Q: What does DFT (LDA) give for CuSe2Y [R-3m]?
A: The formation energy from the elements is -1.05 eV/atom.

Task: estimate the rSCAN result for Hf4AlC2As [P-6m2] (on the lattice of Hf4SnC2As).
Answer: calculated band gap 0.00 eV

Q: What does r2SCAN+SOC give for MgZnGeS4 [I-4] (+2.4% uniaxial strain along [110])?
A: The total energy per atom referenced to zero strain is 2.517 meV/atom and the axial stress under uniaxial loading (tensile positive) is 1.521 GPa.

Q: What does DFT (LDA) give for O3RaSn [Pm-3m] (remark: without LO-TO splitting)?
A: The highest phonon wavenumber at q = 0 (without LO–TO splitting) is 592 cm^-1.

Task: estimate the vdW-DF3-opt2 result for Y3ZnHgIn [I4/mmm] (remark: doubtful: it includes the strain energy of another functional's geometry).
Answer: excess enthalpy over a mechanical mixture of P4/mmm Y3Zn2In and P4/mmm Y3Hg2In 11.27 meV/atom

Task: estimate the optB88-vdW result for HgSeSn4Te4 [I4mm] (keeping the PbSn4SeTe4 lattice).
Answer: calculated band gap 0.00 eV

Experiment gives In0.5Ga0.5P (alloy, F-43m) at ambient pressure a band gap of 1.9 eV (298 K, direct, disordered, lattice-matched to GaAs, spectroscopic ellipsometry).
Q: What does DFT-PBEsol give for ordered In0.5Ga0.5P [P3m1] (P = 1 GPa)?
A: The calculated min. direct gap is 0.665 eV.

Q: What does SCAN give for ZrRhAuZn [I-4m2]?
A: The average vF is 2.814 10⁵ m/s.

Task: estimate the DFT-r2SCAN result for AlHfSc [P4/nmm].
Answer: calculated band gap 0.00 eV

Task: estimate the vdW-DF3-opt2 result for AsLa2PZn2 [C2/m] (remark: doubtful: it includes the strain energy of another functional's geometry).
Answer: formation energy from the elements -0.88 eV/atom

Task: estimate the DFT-PBEsol result for CuGaSSe [Cc].
Answer: volume 19.8 Å³/atom

Task: estimate the DFT-PBEsol result for CaNPt [P4_2/mmc] (+1.5% biaxial strain parallel to (110)).
Answer: density of electronic states g(E) within roughly 0.2 eV on either side of the Fermi level 0.287 states/eV per atom, total energy per atom referenced to zero strain 2.626 meV/atom and mean in-plane stress σ∥ (positive = tensile) 1.681 GPa

Q: What does DFT-PBEsol give for BrMgSbTe2 [C2/m]?
A: The bulk modulus B0 is 25 GPa.

Experimentally, BeO (P63mc) has a volume of 6.90 Å³/atom (diffraction).
Q: What does AFQMC give for rock salt BeO?
A: The volume is 6.0 Å³/atom.

Q: What does PBEsol+DMFT give for CdF6Rh [R-3]?
A: The largest long-lived d-shell local moment in the paramagnetic state is 0.915 μ_B and the largest equal-time local magnetic moment of any d shell is 1.345 μ_B.

Task: estimate the vdW-DF3-opt1 result for C2La5SiSnY [Immm].
Answer: calculated band gap 0.00 eV